Crystal  Space group  Case  expt.  Method  Remark  Result
Mg$_2$ZrRh$_4$Ge  P4/mmm, #123  -  -  SOGGA  -  formation enthalpy -0.7 eV per atom
RuFeP$_4$  P2/m, #10  -  -  rMS-RPBEl  -  cell volume per atom 14 Å3/atom
Ca$_3$SiO  Imma, #74  uniaxial strain ε = -2% along [100]  -  r2SCAN  -  strain energy 3.604 meV/atom; σ (uniaxial, tension positive) -2.675 GPa
Co5Pt6  Immm  -  -  LDA (VWN)  -  net magnetic moment μ 1.0 μ_B/atom
Ba$_2$BiTaO$_6$  C2/m, #12  uniaxial strain ε = +0.75% along [001]  -  G0W0+BSE  -  optical reflectance for 589 nm light 16.84 %; refractive index at 589 nm 2.392
PuSn$_3$  Pm$\bar{3}$m, #221  -  volume 24.81 Å³/atom (diffraction)  SCAN+rVV10  not the ground state  cell volume per atom 25 Å3/atom
MgTiPt$_6$  P4/mmm, #123  -  -  LDA  -  theoretical E$_{gap}$ 0.0 eV
YSeCl  Pmmn  on the lattice of YSCl  -  rev-vdW-DF2  -  conduction-band effective mass 0.63 mₑ